First-principles data

CdHgI4, sheet | hybrid DFT (HSE06) | computed min. direct gap 2.355 eV
MgCl2, sheet | hybrid DFT (HSE06) | computed band gap 7.51 eV
alpha-SnS (Pnma) | hybrid DFT (HSE06) | computed min. direct gap 1.418 eV [expt.: smallest direct gap 1.3 eV (alpha-SnS, orthorhombic Pnma, single crystal, 300 K, spectroscopic ellipsometry)]
L12 Ni3Mn (Pm-3m) | AM05 | net spin moment 1.05 Bohr magnetons per atom [expt.: saturation moment per atom 1.1 μB (Cu3Au type, 0 K, ordered state)]